First-principles data

When orthorhombic La3SbTe2 in Immm is calculated with HISS+SOC, the atomic volume is 34.2 Å³/atom.

When tetragonal Ta4WCr in P4/mmm is calculated with DFT-PBEsol, the atomic volume is 16.2 Å³/atom.

We ran DFT-HSE06 on MnHfF6 in Fm-3m and found that its atomic volume is 17.5 Å³/atom.

We ran rigid-ion Morse (force field) on Cu2O in Pn-3m (+3% biaxial strain in the (111) plane) and found that its atomic volume is 13.3 Å³/atom. Experimentally, unstrained Cu2O (Pn-3m) has a volume of 12.96 Å³/atom (diffraction).